Computed values

With GW (G₀W₀@HSE06), we obtain for SiC2N4 (Pn-3m) (+1.2% biaxial strain in the (111) plane) (remark: doubtful: the step to a band edge, which was taken from another method's bands, may not hold here) a theoretical energy gap of 6.80 eV.
With DFT-PBEsol, we obtain for IrNi3SiGe (P-6m2) a theoretical energy gap of 0.00 eV.
Calculations on La6GeBi2 (Amm2) with DFT-r2SCAN yield a theoretical energy gap of 0.00 eV.
Calculations on Ba3InO4F (I4/mcm) with mTASK yield a theoretical energy gap of 5.08 eV.
Calculations on Hf3TiPt6 (Amm2) (-1% equibiaxial strain in (001)) with mBEEF yield a theoretical energy gap of 0.00 eV.
With r2SCANh, we obtain for In2AlP2As (P3m1) (+1.6% equibiaxial strain in (0001)) a theoretical energy gap of 1.52 eV.
Calculations on pyrolusite (manganese dioxide) ((001)-plane biaxial strain: +1.5%, cell clamped out of plane) with HISS yield a theoretical energy gap of 2.35 eV. As measured, unstrained MnO2 (β, P42/mnm) has a band gap of 0.26 eV.
Calculations on beta-GaS (P63/mmc) with LC-ωPBE yield a theoretical energy gap of 7.12 eV. Experimentally, it has a band gap of 2.52 eV (layered hexagonal, photoconductivity spectroscopy).